Simulation summary

When MgZnPdO4 [Imma, #74] is calculated with DFT-r2SCAN, the gap slope with pressure is 6.8 meV/GPa, the calculated gap slope with log volume is -1.09 eV, the calculated least direct gap slope with log volume is -1.09 eV and the hydrostatic bulk modulus is 159 GPa.
When Cs5Nb2S4Br9 [Immm, #71] is calculated with r²SCAN+rVV10, the gap slope with pressure is -86.0 meV/GPa, the calculated gap slope with log volume is 1.36 eV, the calculated least direct gap slope with log volume is 1.36 eV and the hydrostatic bulk modulus is 15.8 GPa.
We ran r²SCAN+rVV10 on KNa2Sb [Fm-3m, #225] and found that its gap slope with pressure is 207 meV/GPa, its calculated gap slope with log volume is -4.61 eV, its calculated least direct gap slope with log volume is -4.61 eV and its hydrostatic bulk modulus is 22.3 GPa.
When BaPt2S3 [P41212, #92] is calculated with DFT-r2SCAN, the gap slope with pressure is 45.8 meV/GPa, the calculated gap slope with log volume is -3.21 eV and the hydrostatic bulk modulus is 70.1 GPa.
We ran r²SCAN+rVV10 on ZrSe2S [P21/m, #11] and found that its gap slope with pressure is -125 meV/GPa, its calculated gap slope with log volume is 4.12 eV, its calculated least direct gap slope with log volume is 1.36 eV and its hydrostatic bulk modulus is 32.9 GPa.
We ran r²SCAN+U on Ca2TiTaO6 [P21/m, #11] and found that its gap slope with pressure is -21.0 meV/GPa, its calculated gap slope with log volume is 3.56 eV, its calculated least direct gap slope with log volume is 3.40 eV, its log moment slope with log volume is 0.29 and its hydrostatic bulk modulus is 169 GPa.
We ran DFT-r2SCAN on LiCa2IO6 [P21/c] and found that its gap slope with pressure is 55.9 meV/GPa, its calculated gap slope with log volume is -5.12 eV, its calculated least direct gap slope with log volume is -5.18 eV and its hydrostatic bulk modulus is 91.5 GPa.
We ran r²SCAN+rVV10 on KPt2Te3 [R-3m, #166] and found that its gap slope with pressure is -117 meV/GPa, its calculated gap slope with log volume is 3.10 eV, its calculated least direct gap slope with log volume is 3.10 eV and its hydrostatic bulk modulus is 26.4 GPa.
When C4H12F6N2Si [C2/c, #15] is calculated with r²SCAN+rVV10, the gap slope with pressure is 207 meV/GPa, the calculated gap slope with log volume is -3.44 eV, the calculated least direct gap slope with log volume is -3.57 eV and the hydrostatic bulk modulus is 16.6 GPa.
We ran r²SCAN+rVV10 on CsHoCoSe3 [Cmcm] (remark: 4f levels left out; 4f moments left out) and found that its gap slope with pressure is -36.2 meV/GPa, its calculated gap slope with log volume is 1.05 eV, its calculated least direct gap slope with log volume is 1.05 eV, its log moment slope with log volume is 0.14 and its hydrostatic bulk modulus is 28.9 GPa.
When copper aluminum diselenide [P42/m, #84] is calculated with r²SCAN+rVV10, the gap slope with pressure is -195 meV/GPa, the calculated gap slope with log volume is 3.40 eV, the calculated least direct gap slope with log volume is 1.73 eV and the hydrostatic bulk modulus is 17.4 GPa. When CuAlSe2 (chalcopyrite, I-42d) is measured, the bulk modulus is 84 GPa.
We ran DFT-r2SCAN on diaspore (aluminium oxyhydroxide) and found that its gap slope with pressure is 85.3 meV/GPa, its calculated gap slope with log volume is -12.9 eV, its calculated least direct gap slope with log volume is -12.9 eV and its hydrostatic bulk modulus is 151 GPa. Experiment gives AlO(OH) (Pnma) a bulk modulus of 145.3 GPa (ultrasonics by Haussühl).
We ran DFT-r2SCAN on Li3CaMnN3 [R-3, #148] and found that its gap slope with pressure is -8.4 meV/GPa, its calculated gap slope with log volume is 0.78 eV, its calculated least direct gap slope with log volume is 0.75 eV, its log moment slope with log volume is 0.74 and its hydrostatic bulk modulus is 92.7 GPa.
We ran r²SCAN+rVV10 on C7H15NaO7Te [P21] and found that its gap slope with pressure is -118 meV/GPa, its calculated gap slope with log volume is 2.29 eV, its calculated least direct gap slope with log volume is 1.63 eV and its hydrostatic bulk modulus is 19.4 GPa.
When Sr2ZnNi2(PO4)4 [P1, #1] is calculated with r²SCAN+U, the gap slope with pressure is 23.6 meV/GPa, the calculated gap slope with log volume is -1.70 eV, the calculated least direct gap slope with log volume is -2.34 eV, the log moment slope with log volume is 0.60 and the hydrostatic bulk modulus is 72.0 GPa.
When silver selenite [P21/c, #14] is calculated with DFT-r2SCAN, the gap slope with pressure is 2.3 meV/GPa, the calculated gap slope with log volume is -0.10 eV, the calculated least direct gap slope with log volume is -0.41 eV and the hydrostatic bulk modulus is 44.7 GPa.
When PdPtS4 [C2/m, #12] is calculated with r²SCAN+rVV10, the gap slope with pressure is -164 meV/GPa, the calculated gap slope with log volume is 5.39 eV, the calculated least direct gap slope with log volume is 2.18 eV and the hydrostatic bulk modulus is 32.9 GPa.
When NaCl-type sodium iodide is calculated with r²SCAN+rVV10, the gap slope with pressure is 174 meV/GPa, the calculated gap slope with log volume is -3.29 eV, the calculated least direct gap slope with log volume is -3.29 eV and the hydrostatic bulk modulus is 18.9 GPa. Experiment gives NaI (Fm-3m) a pressure slope of the gap of 143 meV/GPa (NaCl structure, from exciton energy shift) and a bulk modulus of 15.1 GPa (NaCl structure, 298 K, adiabatic).
When ordered Sr0.2Ca0.8S [C2/m, #12] is calculated with DFT-r2SCAN, the gap slope with pressure is -37.9 meV/GPa, the calculated gap slope with log volume is 2.24 eV, the calculated least direct gap slope with log volume is 1.36 eV and the hydrostatic bulk modulus is 59.1 GPa.
When Cs3AsO3S [P21/m, #11] is calculated with r²SCAN+rVV10, the gap slope with pressure is 139 meV/GPa, the calculated gap slope with log volume is -3.71 eV, the calculated least direct gap slope with log volume is -3.71 eV and the hydrostatic bulk modulus is 26.7 GPa.
When KSrBi [Pnma] is calculated with r²SCAN+rVV10, the gap slope with pressure is 80.8 meV/GPa, the calculated gap slope with log volume is -1.48 eV, the calculated least direct gap slope with log volume is -1.31 eV and the hydrostatic bulk modulus is 18.3 GPa.
We ran r²SCAN+rVV10 on tin selenohypodiphosphate [P21/c, #14] and found that its gap slope with pressure is -138 meV/GPa, its calculated gap slope with log volume is 3.41 eV, its calculated least direct gap slope with log volume is 3.38 eV and its hydrostatic bulk modulus is 24.7 GPa.
We ran r²SCAN+U on LiMn3(HSeO3)6(SeO3)2 [R-3, #148] and found that its gap slope with pressure is 0.3 meV/GPa, its calculated gap slope with log volume is -0.01 eV, its calculated least direct gap slope with log volume is -0.11 eV, its log moment slope with log volume is 0.07 and its hydrostatic bulk modulus is 36.9 GPa.
We ran DFT-r2SCAN on Sr2InOsO6 [P21/c] and found that its gap slope with pressure is 6.7 meV/GPa, its calculated gap slope with log volume is -1.09 eV, its log moment slope with log volume is 0.08 and its hydrostatic bulk modulus is 163 GPa.
We ran r²SCAN+rVV10 on ZrSeS [P3m1, #156] and found that its gap slope with pressure is -75.4 meV/GPa, its calculated gap slope with log volume is 2.19 eV and its hydrostatic bulk modulus is 29.0 GPa.
We ran DFT-r2SCAN on TiSn2O4 [P42/mbc, #135] and found that its gap slope with pressure is -36.6 meV/GPa, its calculated gap slope with log volume is 2.68 eV, its calculated least direct gap slope with log volume is 2.74 eV and its hydrostatic bulk modulus is 73.4 GPa.
When BiMnInO6 [P-31c] is calculated with r²SCAN+U, the gap slope with pressure is 28.8 meV/GPa, the calculated gap slope with log volume is -4.56 eV, the calculated least direct gap slope with log volume is -4.90 eV, the log moment slope with log volume is 0.38 and the hydrostatic bulk modulus is 158 GPa.
When Ag2InAlTe4 [I-4] is calculated with r²SCAN+rVV10, the gap slope with pressure is 68.3 meV/GPa, the calculated gap slope with log volume is -3.22 eV, the calculated least direct gap slope with log volume is -3.22 eV and the hydrostatic bulk modulus is 47.1 GPa.
We ran DFT-r2SCAN on CaAgSF [P4/nmm, #129] and found that its gap slope with pressure is 34.4 meV/GPa, its calculated gap slope with log volume is -2.46 eV, its calculated least direct gap slope with log volume is -2.46 eV and its hydrostatic bulk modulus is 71.6 GPa.
We ran r²SCAN+rVV10 on kingite (Al3(PO4)2F3·7H2O) and found that its gap slope with pressure is 115 meV/GPa, its calculated gap slope with log volume is -6.32 eV, its calculated least direct gap slope with log volume is -6.42 eV and its hydrostatic bulk modulus is 54.8 GPa.
When CoMnO4 [Pmc21, #26] is calculated with r²SCAN+U+rVV10, the gap slope with pressure is -30.1 meV/GPa, the calculated gap slope with log volume is 1.36 eV, the calculated least direct gap slope with log volume is 1.18 eV, the log moment slope with log volume is 0.16 and the hydrostatic bulk modulus is 45.1 GPa.
We ran DFT-r2SCAN on AuIrSe4 [P2/m, #10] and found that its gap slope with pressure is -75.7 meV/GPa, its calculated gap slope with log volume is 3.73 eV, its calculated least direct gap slope with log volume is 0.27 eV and its hydrostatic bulk modulus is 49.2 GPa.